Simulation summary

Q: What does r²SCAN+rVV10 with independent particles and G0W0's gap give for MgTiCl6 [R3]?
A: The ε∞ (IPA) is 3.59, the Abbe coefficient is 21.2, the spread of the absorption onset energy E_onset between polarisations is 0.09 eV and the abs. coeff. (230 nm) is 59.81 per μm.

Task: estimate the r²SCAN+rVV10 with independent particles and HSE06's gap result for indium oxyfluoride [Pmn2_1].
Answer: ε∞ (IPA) 3.14, Abbe coefficient 22.3, spread of the absorption onset energy E_onset between polarisations 0.75 eV, theoretical maximum solar cell efficiency for a film 500 nm thick 3.1 % and abs. coeff. (589 nm) 0.00 per μm

Q: What does r²SCAN+rVV10 with independent particles and HSE06's gap give for Ra3B2Se6 [R-3c]?
A: The ε∞ (IPA) is 4.82, the Abbe coefficient is 14.6, the spread of the absorption onset energy E_onset between polarisations is 0.08 eV and the abs. coeff. (589 nm) is 0.00 per μm.

Task: estimate the r²SCAN with independent particles and HSE06's gap result for K2NaGaP2 [Ibam] (gap: HSE06, wavelength: 589, thickness: 500).
Answer: ε∞ (IPA) 6.21

Task: estimate the r²SCAN+rVV10 with independent particles and r²SCAN+rVV10's gap result for K2MgZnP2 [Ibam].
Answer: ε∞ (IPA) 6.96 and spread of the absorption onset energy E_onset between polarisations 0.46 eV

Task: estimate the r²SCAN with independent particles and HSE06's gap result for Ca3AsCl3 [Pm-3m].
Answer: ε∞ (IPA) 4.10, Abbe coefficient 7.6, spread of the absorption onset energy E_onset between polarisations 0.00 eV, theoretical maximum solar cell efficiency for a film 500 nm thick 7.6 % and abs. coeff. (589 nm) 0.00 per μm

Task: estimate the r²SCAN with independent particles and HSE06's gap result for Hg3(BO3)2 [R-3c].
Answer: ε∞ (IPA) 3.79, Abbe coefficient 29.0, spread of the absorption onset energy E_onset between polarisations 0.04 eV and abs. coeff. (589 nm) 0.00 per μm

Task: estimate the r²SCAN with independent particles and r²SCAN's gap result for Sr4N2Te [C2/m].
Answer: ε∞ (IPA) 6.11 and spread of the absorption onset energy E_onset between polarisations 1.04 eV

Task: estimate the an independent-particle absorption spectrum (r²SCAN, shifted to HSE06's gap) result for NbSbO4 [Cc].
Answer: ε∞ (IPA) 5.33, Abbe coefficient 17.5, spread of the absorption onset energy E_onset between polarisations 0.18 eV, birefringence at 350 nm 0.151, n at 350 nm 2.73 and calculated optical absorption edge minus bandgap 0.22 eV
When NbSbO4 (stibiocolumbite, Pna21) is measured, the refractive index is 2.4588 (single crystal, at 589 nm, greatest principal value).

Q: What does r²SCAN+rVV10 with independent particles and r²SCAN+rVV10's gap give for InSiTe3 [P-31m]?
A: The ε∞ (IPA) is 11.99 and the spread of the absorption onset energy E_onset between polarisations is 0.07 eV.

Task: estimate the an independent-particle absorption spectrum (r²SCAN, shifted to HSE06's gap) result for cubic thoria.
Answer: ε∞ (IPA) 4.17, long-wavelength birefringence in the independent-particle approximation 0.000, n(0) (IPA) 2.04, birefringence at 589 nm (if below the direct band gap) 0.000, refractive index at 589 nm (for photon energies below the direct gap) 2.07 and spread of the absorption onset energy E_onset between polarisations 0.00 eV
Experimentally, it has an electronic permittivity of 4.7 (295 K, infrared ellipsometry) and a refractive index of 2.1113 (at 589 nm).

Q: What does r²SCAN+rVV10 with independent particles and r²SCAN+rVV10's gap give for Cd2ZnTe3 [C2]?
A: The ε∞ (IPA) is 7.92 and the spread of the absorption onset energy E_onset between polarisations is 0.03 eV.

Task: estimate the r²SCAN with independent particles and HSE06's gap result for InAlSiO4 [Pna2_1].
Answer: ε∞ (IPA) 3.64, Abbe coefficient 10.8, spread of the absorption onset energy E_onset between polarisations 0.11 eV, theoretical maximum solar cell efficiency for a film 500 nm thick 1.3 % and abs. coeff. (589 nm) 0.00 per μm

Q: What does PBE with independent particles and HSE06's gap give for HoBiCd2O6 [R3] (gap: HSE06, wavelength: 589, thickness: 500)?
A: The ε∞ (IPA) is 4.67.

Task: estimate the r²SCAN+rVV10 with independent particles and HSE06's gap result for Hg3Nb2O2F8 [Cm].
Answer: ε∞ (IPA) 4.80, spread of the absorption onset energy E_onset between polarisations 1.93 eV, theoretical maximum solar cell efficiency for a film 500 nm thick 17.8 % and abs. coeff. (589 nm) 0.00 per μm

Q: What does r²SCAN with independent particles and HSE06's gap give for Hg3TiTcO3F7 [Pc]?
A: The ε∞ (IPA) is 4.79, the spread of the absorption onset energy E_onset between polarisations is 0.00 eV, the theoretical maximum solar cell efficiency for a film 500 nm thick is 14.0 % and the abs. coeff. (589 nm) is 0.00 per μm.